Simulation summary

AM05 predicts that LiCd2AlO4 [I-42m] (on the lattice of LiZn2AlO4) has a theoretical minimum direct band gap of 1.548 eV.
B3LYP predicts that tetragonal In1 N3 Sc2 [I4/mmm] (+0.75% biaxial strain in the (001) plane) has a theoretical minimum direct band gap of 2.084 eV.
DFT-r2SCAN gives rhombohedral TeO3 (tellurium(VI) oxide) [R-3c] (-1% biaxial strain in the (0001) plane) a theoretical minimum direct band gap of 2.001 eV.
revPBE0 gives rhombohedral Mo2 S1 Se1 Te2 [R3m] (-2.4% biaxial strain in the (0001) plane) a theoretical minimum direct band gap of 2.394 eV.
SCAN gives trigonal Mg2 S3 Te1 Zn2 [P3m1] a theoretical minimum direct band gap of 0.648 eV.
GW (G0W0 from r2SCAN) predicts that monoclinic Ga2 O5 Sr1 Zn1 [C2] has a theoretical minimum direct band gap of 3.771 eV.
In experiments on Ca3GeO (Imma), the band gap is 0.8 eV (powder, diffuse reflectance). B3PW91 gives cubic antiperovskite Ca3GeO [Pm-3m] a theoretical minimum direct band gap of 0.864 eV.
DD-RSH-CAM predicts that Rb2AuCl [R-3m] has a theoretical minimum direct band gap of 4.550 eV.
DSH+SOC gives MgSiF6 [Fm-3m] a theoretical minimum direct band gap of 15.01 eV.
DSH+SOC gives monoclinic H4 La4 S2 Se1 Te1 [C2/m] a theoretical minimum direct band gap of 2.974 eV.
DFT-HSE06 predicts that cubic Cu3TaSe4 (copper tantalum selenide) [P-43m] (on the lattice of Cu3AsSe4) has a theoretical minimum direct band gap of 1.766 eV.
DD-RSH-CAM predicts that orthorhombic Al2 B1 Ga2 N5 [Imm2] has a theoretical minimum direct band gap of 5.187 eV.